Computed values

With PBEsol, we obtain for beta-tellurium trioxide a V/N of 12 A^3/atom. In the lab, TeO3 (R-3c) shows a volume of 11.27 Å³/atom (diffraction).
Calculations on BiAgK2 (space group Cmcm, No. 63) (+1.5% uniaxial deformation along [100], cell otherwise fixed) with PET-OMAD-S (machine-learned potential) yield an E_strained − E_unstrained of 0.786 meV per atom and a uniaxial stress (tension positive) of 0.469 GPa.
With r2SCAN, we obtain for SbScSe2Te (space group R3m, No. 160) (remark: doubtful) a conduction-band effective mass of 0.54 m_0.
Calculations on Ga2InPSb2 (space group Imm2, No. 44) (+0.8% strain applied along the [100] axis) with PBEsol yield a V/N of 28 A^3/atom.
With PET-OMat-S (machine-learned potential), we obtain for ZrTiSi4 (space group F222) (-2.4% uniaxial strain along [100]) a V/N of 15 A^3/atom.
With PET-OMat-S (machine-learned potential), we obtain for Co6MoNb (space group P-6m2, No. 187) a polycrystalline shear modulus in the Voigt-Reuss-Hill approximation of 113.6 GPa, a modulus of elasticity (Hill average) of 291.3 GPa, a C11 of 388.1 GPa, a C12 of 169.7 GPa, a C13 of 119.4 GPa and a C33 of 415.9 GPa.
Calculations on SnGeSi2O8 (space group Pmmm, No. 47) ((001) plane strained biaxially by +1%) with PET-MAD-S 1.6 (machine-learned potential) yield a V/N of 9 A^3/atom.
With SevenNet-0 (machine-learned potential), we obtain for calcium zirconium oxide (CaZrO3) (space group P4mm, No. 99) a lowest q = 0 optical phonon frequency ν_opt (minus sign if imaginary) of 77.29 1/cm.